DFT results

compound  symmetry  system  experiment  theory  remark  result
Co4GeSi3  No. 146  (10-10) in-plane biaxial strain of -1%  -  GFN1-xTB (tight binding)  -  strain energy 2.166 meV per atom; avg. in-plane stress (+ = tension) -3.003 GPa
Mn2CuScS4  No. 123  at 4 GPa  -  PBE  -  cell parameter a 4.334 Å; unit cell dimension c 6.555 Å; ρ 4.675 g/cm^3; mean nearest-neighbor separation 2.320 Å; shortest Sc–X distance (X in the first shell) 2.734 Å; largest Sc–ligand distance in the first coordination shell 2.734 Å
SiGe  No. 164  -  -  PBE  -  C44 43.37 GPa
AlInCu2O4  No. 12  under biaxial strain of +1% in the (010) plane, other dimensions fixed  -  PBEsol  -  computed band gap 0.78 eV
cubic Ag2O  Pn-3m  +0.8% biaxial strain in the (001) plane  unstrained Ag2O (Pn-3m): volume 17.98 Å³/atom (diffraction)  LDA  -  cell volume per atom 17.0 Å3/atom
ScBCO  -  free-standing 2D crystal  -  SevenNet-l3i5 (machine-learned potential)  without LO-TO splitting  highest-frequency Γ mode without LO–TO splitting 837 cm^-1
Al2PAs  No. 160  (11-20) in-plane biaxial strain of -1.2%  -  PBEsol  -  strain along the (11-20) plane normal 0.819 %
L10 NiCu  P4/mmm  +1% uniaxial strain along [110]  -  optB88-vdW  doubtful  average DOS within approximately ±0.2 eV of the Fermi level 1.190 states/eV per atom
Ir3RhO8  No. 10  -  -  vdW-DF2  -  average DOS within approximately ±0.4 eV of the Fermi level 0.556 states/eV per atom
Hg4S3Te  No. 156  -  -  PBEsol  -  C44 10.97 GPa; Hill-averaged Poisson ratio 0.381; vL (polycrystal) 3.037 km/s; S-wave velocity of the polycrystalline material 1.330 km/s; Debye characteristic temperature from elastic data 147.8 K
Sb2AlAs3  No. 119  -  -  PBE  -  ρ 4.667 g/cm^3; mean nearest-neighbor separation 2.641 Å; cell parameter a 4.091 Å; unit cell dimension c 21.05 Å; mean distance d_avg of the 4 nearest atoms from the Sb site 2.812 Å
ReVS4  No. 187  -  -  PBE+D3(BJ)  -  ρ 6.255 g/cm^3; mean nearest-neighbor separation 2.362 Å; cell parameter a 3.133 Å; unit cell dimension c 11.41 Å; mean distance d_avg of the 6 nearest atoms from the V site 2.330 Å
In4NSb3  No. 115  -  -  r²SCAN+D3(BJ)  -  computed band gap 0.00 eV
CuAg2TeS3Cl  Cm  -  -  PBEsol  -  formation enthalpy -0.20 eV atom⁻¹
FeCuI4  No. 8  -  -  LDA  doubtful: it includes the strain energy of another functional's geometry  formation enthalpy -0.35 eV atom⁻¹
B11 CuTi  -  uniaxial strain ε = -3% along [001]  -  PBEsol  -  average DOS within approximately ±0.2 eV of the Fermi level 0.595 states/eV per atom; average Fermi velocity 3.624 10⁵ m/s
Pb2HfTiO6  Pmm2  -  -  PBE  -  computed band gap 2.44 eV
AgNaCl2  No. 164  -  -  LDA  -  hole effective mass (harmonic mean over directions) 1.209 m_e; energy difference ΔE with respect to the P3m1 ordered configuration -2.235 meV per atom
PbSi5N8  No. 82  -  -  PET-MAD-S 1.6 (machine-learned potential)  -  formation enthalpy -0.72 eV atom⁻¹
GaB3P4  No. 215  P-43m atomic arrangement  -  HSE06@PBE  -  computed band gap 1.11 eV
InMn3N  No. 221  -  -  SCAN  -  average DOS within approximately ±0.2 eV of the Fermi level 0.613 states/eV per atom; degree of spin polarisation around EF -53.56 %; maximum site-projected spin moment 3.294 μB
alpha-NaS  P-62m  -  -  PBE  -  computed band gap 0.82 eV
CuInSe  No. 67  -  -  PBE  without LO-TO splitting  highest-frequency Γ mode without LO–TO splitting 312 cm^-1
ZrHfO4  No. 115  -  -  GW (G₀W₀@PBE)  -  computed lowest direct bandgap 5.952 eV